DFT results

BiCuO4 in Cmmm, +1% biaxial strain in the (001) plane by HSE06 hybrid DFT -> V/N 11.6 Å3/atom
Pt2Zr2S2Te5Se in Cm by HSE06+D3(BJ) (remark: doubtful: it includes the strain energy of another functional's geometry) -> ΔE_mix vs. Pm ZrPtSSe3 and Pm ZrPtSTe3 24.98 meV atom⁻¹
Cd4SSe2Te in P-4m2, 4 GPa by WC -> computed Eg 0.69 eV
Cu2B2S3Se in C2, (001) biaxial strain, ε = -2% by DFT (PBEsol) -> static dielectric constant ε0 10.1
Mo4WNb2 in R3m by HSEsol -> computed Eg 0.00 eV
InBr2I in P63/mmc by MACE-MPA-0 (machine-learned potential) (remark: doubtful: it relaxed to a cell whose proportions differ from the given one's by over 8%) -> heat of formation -0.57 eV per atom
ZnSr3N in Pm-3m by mBEEF -> V/N 29.1 Å3/atom
Ca4AsTe2Cl in I4/mmm by r2SCAN meta-GGA -> orientationally averaged effective hole mass (harmonic average) 0.743 m_0
WZrBaO6 in P312 by DFT (PBEsol) -> elastic stiffness coefficient c13 50.40 GPa, elastic stiffness coefficient c33 89.09 GPa, elastic stiffness coefficient c44 30.42 GPa, ν_VRH 0.328, longitudinal acoustic velocity (polycrystalline average) 4.797 km/s, shear sound speed (polycrystalline) 2.428 km/s
Sr2GeO4 (strontium orthogermanate) in Fddd by AM05 -> V/N 16.1 Å3/atom
ZnMg5Se in P4/mmm by SevenNet-l3i5 (machine-learned potential) -> modulus of rigidity (Hill average) 12.89 GPa, isotropic Young's modulus in the Voigt–Reuss–Hill (VRH) scheme 35.37 GPa, elastic stiffness coefficient c11 56.22 GPa, elastic stiffness coefficient c12 40.90 GPa, elastic stiffness coefficient c13 36.08 GPa, elastic stiffness coefficient c33 77.34 GPa
Ga3Ru2Sr in P6/mmm, fixed CaRu2Ga3 cell by r2SCAN meta-GGA -> orientationally averaged unscreened plasma frequency 3.878 eV, Drude ħω_p (ab-plane component) 2.625 eV, intraband plasma energy for polarisation parallel to the c axis 5.598 eV, product of resistivity and electron mean free path, averaged over directions 17.48 10⁻¹⁶ Ω m², basal-plane ρλ 28.77 10⁻¹⁶ Ω m², c-axis resistivity–mean free path product 9.797 10⁻¹⁶ Ω m²
SrBa2SO6 in Fm-3m by DFT (PBEsol) -> computed Eg 3.63 eV
cubic potassium tantalate by DFT (PBEsol) (remark: doubtful: two programs disagree under PBEsol) -> static dielectric constant ε0 699.7 [observed: static permittivity 4000 (cubic perovskite, ceramic, 10 K, LCR meter dielectric spectroscopy)]
ZnCd2MgTe4 in R3m by PET-OMat-S+D3(BJ) (machine-learned potential) -> heat of formation -0.46 eV per atom
PtMgAs in F-43m by PET-OMat-S (machine-learned potential) -> incompressibility 93 GPa
AlHfSc2N in P4/mmm by DFT (PBEsol) -> basal-plane ρλ 14.16 10⁻¹⁶ Ω m², c-axis resistivity–mean free path product 14.20 10⁻¹⁶ Ω m², ν_VRH 0.219, longitudinal acoustic velocity (polycrystalline average) 6.405 km/s, shear sound speed (polycrystalline) 3.843 km/s, elastic-constant Debye temperature TD 496.6 K
Sc2Cu2STe3 in C2, (100) biaxial strain, ε = +1.5% by r2SCAN meta-GGA -> V/N 23.8 Å3/atom
BiSrCsBr6 in P312 by HSE06 hybrid DFT -> computed direct band gap 4.527 eV
In4Ga2P3As3 in Pmm2 by r2SCAN meta-GGA -> computed Eg 0.62 eV
Si4C3Ge in P-43m, at 16 GPa by HSE12 -> near-Fermi-level density of states (DOS, window half-width ≈ 0.2 eV) 0.062 states/eV per atom
Pd3Rh2 in I4/mmm, fixed Rh2Ni3 cell by r2SCAN meta-GGA -> lowest zone-centre optic mode frequency (negative when imaginary) 134.5 1/cm
SnMnS4 in P2/m, under +4.5% shear between [010] and [001] by rVV10 -> near-Fermi-level density of states (DOS, window half-width ≈ 0.2 eV) 0.173 states/eV per atom, DOS spin polarization near EF -17.35 %, highest spin magnetic moment among all atomic sites 2.835 μ_B, total energy per atom referenced to zero strain 5.950 meV atom⁻¹, σ_shear 2.051 GPa
NiPd2Sc3 in P4/mmm by DFT (PBEsol) -> heat of formation -0.76 eV per atom
Sc2Co2MnFeGe4 in C222 by MACE-MPA-0 (machine-learned potential) (remark: not the ground state) -> lowest zone-centre optic mode frequency (negative when imaginary) 74.05 1/cm
Ti2Pd2GeSi in R3m by HSE06 hybrid DFT -> lowest zone-centre optic mode frequency (negative when imaginary) 66.71 1/cm
Cu2SrSiS3Se in P1 by DFT (PBEsol) -> lowest zone-centre optic mode frequency (negative when imaginary) 35.78 1/cm, mean clamped-ion dielectric constant 7.075, long-wavelength refractive index n∞ averaged over polarisation directions 2.660
SnGaAgO4 in I-4 by HSE06 hybrid DFT -> computed direct band gap 2.534 eV
MgSe (magnesium selenide) in R3m, +1.6% strain along [1-100], no Poisson relaxation by DFT (PBEsol) -> computed Eg 2.42 eV [observed: unstrained MgSe (zinc blende, F-43m): band gap 4.05 eV (300 K)]
27R-SiC in R3m, +3% uniaxial strain along [1-100], other dimensions held by DFT (PBEsol) -> total energy per atom referenced to zero strain 13.83 meV atom⁻¹, axial stress under uniaxial loading (tensile positive) 14.00 GPa
MgZn5Se6 in P3m1 by HSE06 hybrid DFT -> computed direct band gap 2.554 eV
Zn2HgCdS4 in P-42m, under +1.8% shear between [110] and [001] by Stillinger-Weber (force field) -> lowest zone-centre optic mode frequency (negative when imaginary) 96.32 1/cm